BiMg3O5 (P1) / r2SCAN+rVV10 / cell volume per atom 12 Å³/atom
YVCo₃ (P4/nmm, tetragonal) / r2SCAN meta-GGA / cell volume per atom 15 Å³/atom
NiGe₄ (P3̄m1, trigonal) / r2SCAN meta-GGA / cell volume per atom 19 Å³/atom
Cr2OsO6 (P42/mnm) / r2SCAN meta-GGA / cell volume per atom 10 Å³/atom
C-type FeP₃O₉ / r2SCAN+U / cell volume per atom 12 Å³/atom [experiment: volume = 12.08 Å³/atom (diffraction)]
InV2O6 (P21/m) / r2SCAN meta-GGA / cell volume per atom 11 Å³/atom
CuInAlTe4 (P-1) / r2SCAN+rVV10 / cell volume per atom 31 Å³/atom
GdGaO₂ (Pmc2₁, orthorhombic) / r2SCAN meta-GGA / cell volume per atom 15 Å³/atom
Hf₆Ge (C2/m, monoclinic) / r2SCAN meta-GGA / cell volume per atom 21 Å³/atom
SrMn2Ge (Cmcm) / r2SCAN meta-GGA / cell volume per atom 23 Å³/atom
TiNbS (P4/nmm, tetragonal) / r2SCAN meta-GGA / cell volume per atom 17 Å³/atom
Bi₂Cu₂O₅ (C2/m, monoclinic) / r2SCAN+rVV10 / cell volume per atom 13 Å³/atom